First-principles data

When RaZnAsF (space group P4/nmm) is calculated with r²SCAN, the E_form is -2.04 eV atom⁻¹.
When KYb(SO4)2 (space group P-1) is calculated with r²SCAN, the NN S–O separation is 1.47 Å, the NN Yb–O separation is 2.22 Å and the NN K–O separation is 2.61 Å.
We ran r²SCAN+U on CoCu2La3O9 (space group P-3m1, no. 164) and found that its volume per atom is 11.3 Å³ per atom.
When F4KMnRb (space group I4mm, no. 107) is calculated with HSE06, the computed bandgap energy is 4.89 eV.
We ran r²SCAN on RbBa(NH2)3 (space group C2/c) and found that its electron effective mass m_e* at 3° from the (001) normal is 0.42 m_0, its electron m* at 3° relative to the a axis is 0.48 m_0 and its m_e* along b is 0.53 m_0.
We ran r²SCAN on Mg5Zn3 (space group Cmmm, no. 65) and found that its unscreened plasma energy of the conduction electrons is 7.45 eV, its minimum principal-axis bare plasma energy ħω_p,min is 7.36 eV, its energy of the lowest-lying plasmon is 11.64 eV, its −ε_1/ε_2 at 633 nm is 1.8, its solar absorptance α_s (opaque) is 14 % and its visible light transmittance of a 10 nm film is 17 %.
When Ta3Nb3B4 (space group Amm2) is calculated with r²SCAN, the closest B–B contact distance is 1.86 Å, the NN Ta–B separation is 2.44 Å and the NN Nb–B separation is 2.46 Å.
When iridium (Ir) (space group R-3m, no. 166) is calculated with r²SCAN, the ħω_p is 9.43 eV, the Fermi velocity v_F (rms) is 7.87 ×10⁵ m/s, the product of resistivity and mean free path is 4.73 ×10⁻¹⁶ Ω m², the minimum plasma frequency is 7.53 eV, the ω_p,max is 10.25 eV and the figure of merit ρλ along the optimal transport axis is 4.23 ×10⁻¹⁶ Ω m². Experiment gives Ir (Fm-3m) a product of resistivity and mean free path of 3.8 10⁻¹⁶ Ω m² (film, 295 K, by Fuchs' model, Fuchs-Sondheimer fit of resistivity against thickness).
We ran r²SCAN on HfSnTi2 (space group P4/mmm, no. 123) and found that its volume per atom is 19.2 Å³ per atom.
We ran r²SCAN on Ag2Au4MgSr (space group R-3m, no. 166) and found that its bulk resistivity times mean free path along the axis where the product is largest is 21.2 ×10⁻¹⁶ Ω m².
When InMg2SiSr (space group I4mm, no. 107) is calculated with r²SCAN, the imaginary part of the dielectric constant due to interband transitions at 3 eV is 14 and the imaginary part of the dielectric constant due to interband transitions at 5 eV is 5.1.
We ran r²SCAN+U on PuO2 (space group Fm-3m) and found that its E_form is -3.61 eV atom⁻¹. In the lab, it shows a formation enthalpy of -1058.1 kJ/mol.
When Ba2F8Nb (space group Cm, no. 8) is calculated with r²SCAN, the Nb quadrupolar coupling constant C_Q (absolute value) is 131 MHz and the highest zero-field quadrupole resonance frequency of the Nb nuclei is 20.6 MHz.
When rubidium aluminum sulfate (RbAl(SO4)2) (space group C2/m, no. 12) is calculated with r²SCAN, the E_form is -2.06 eV atom⁻¹.
When Ge3RuSr (space group I4mm, no. 107) is calculated with r²SCAN, the hyperbolic window width is 0.00 eV and the average imaginary part of the interband relative permittivity (800–2500 nm) is 38.
We ran r²SCAN on La3Ni2Sn4 (space group C2/m, no. 12) and found that its N(E_F) with SOC is 0.68 per eV per atom.
When Ag2GeLa2Si (space group P-6m2, no. 187) is calculated with r²SCAN, the NN Ag–Ge separation is 2.60 Å, the NN Ag–Si separation is 2.60 Å and the NN La–Ag separation is 3.30 Å.
When tungsten diboride (WB2) (space group R-3m, no. 166) is calculated with r²SCAN, the volume per atom is 9.5 Å³ per atom. In experiments on WB2 (P6/mmm), the volume is 8.03 Å³/atom (diffraction).
When ScCoGe (space group P4/nmm) is calculated with r²SCAN, the Sc 3d PDOS at E_F (states/eV/Sc atom) is 0.50, the Co 3d PDOS at E_F (states/eV/Co atom) is 0.26, the Ge 4s PDOS at E_F (states/eV/Ge atom) is 0.008 and the Ge 4p PDOS at E_F (states/eV/Ge atom) is 0.19.
When Ir3SiY2 (space group P6_3/mmc, no. 194) is calculated with r²SCAN, the bulk resistivity times mean free path along the axis where the product is largest is 23.9 ×10⁻¹⁶ Ω m².
We ran r²SCAN on B2BaSe6 (space group Cmce, no. 64) and found that its bulk-to-shear modulus ratio is 2.15, its longitudinal wave velocity is 3.00 km s⁻¹, its shear wave velocity is 1.61 km s⁻¹, its Debye velocity is 1.80 km s⁻¹, its Debye temp. is 181 K and its minimum lattice thermal conductivity κ_min is 0.40 W m⁻¹ K⁻¹.
We ran r²SCAN on In2Rh2Zr (space group P-3m1, no. 164) and found that its bulk resistivity times mean free path along the axis where the product is largest is 15.0 ×10⁻¹⁶ Ω m².
We ran r²SCAN+U on SrPuBr6 (space group R-3) and found that its average Bader volume of Sr is 20.3 Å3, its average Bader volume of Pu is 19.3 Å3 and its average Bader volume of Br is 41.3 Å3.
When yttrium molybdate (Y2Mo3O12) (space group Pba2, no. 32) is calculated with r²SCAN, the bulk modulus B_0 is 47 GPa.